RbMnBiCl6 (space group P312) | DFT-PBEsol | cell volume per atom 31.7 Å3/atom
C2H18CdN2O12S2 (space group P-1), at 0.5 GPa | rVV10 | cell volume per atom 8.9 Å3/atom; vs experiment: C2H18CdN2O12S2 (P-1) at ambient pressure: volume = 9.09 Å³/atom (293 K, diffraction)
KrF3 (space group P21/c) | r²SCAN+D3(BJ) | cell volume per atom 16.2 Å3/atom
KLaBr4 (space group P4/mmm) | BEEF-vdW | cell volume per atom 35.9 Å3/atom